Computed values

Mg₃YLu₂Rh₂Au (space group Amm2) by r2SCAN meta-GGA -> crystal density 8.212 g cm⁻³, average distance from each atom to its closest neighbor 2.805 Å, unit-cell edge length a 3.998 Å, lattice parameter b 12.69 Å, c lattice constant 7.290 Å, average nearest-neighbor distance at the 9-coordinate Rh site 2.906 Å
MoV₂Ge (space group Ama2) by PET-OMat-S (machine-learned potential) -> formation energy from the elements -0.32 eV/atom
Na₃Mn₂BiO₆ (space group C2), +1.5% biaxial strain in the (001) plane by MACE-MPA-0 (machine-learned potential) -> average volume per atom 13.2 Å^3/atom
Y₃HfN₄ (space group Cmmm) by GGA-PBEsol -> formation energy from the elements -1.95 eV/atom
PdPbS (space group Pca21), on the lattice of PdSnS by PET-OMat-S (machine-learned potential) -> modulus of rigidity (Hill average) 27.65 GPa, modulus of elasticity (Hill average) 76.63 GPa, Poisson's ratio (Voigt–Reuss–Hill average) 0.386, longitudinal sound velocity vl (polycrystalline) 3.938 km s⁻¹, polycrystalline shear wave velocity 1.698 km s⁻¹, ΘD (elastic) 210.6 K
C7H8N2O2 (space group Cc) by rVV10 -> average volume per atom 8.9 Å^3/atom; vs measured: volume = 9.56 Å³/atom (150 K, diffraction)
Fe₃B₂ (space group P4/mbm), at 3 GPa by GGA-PBEsol -> net spin moment 0.99 μ_B/atom
yttrium monotelluride (space group P6₃/mmc) by r2SCAN meta-GGA -> crystal density 6.117 g cm⁻³, average distance from each atom to its closest neighbor 3.061 Å, unit-cell edge length a 4.292 Å, c lattice constant 14.73 Å, average nearest-neighbor distance at the 6-coordinate Y site 3.088 Å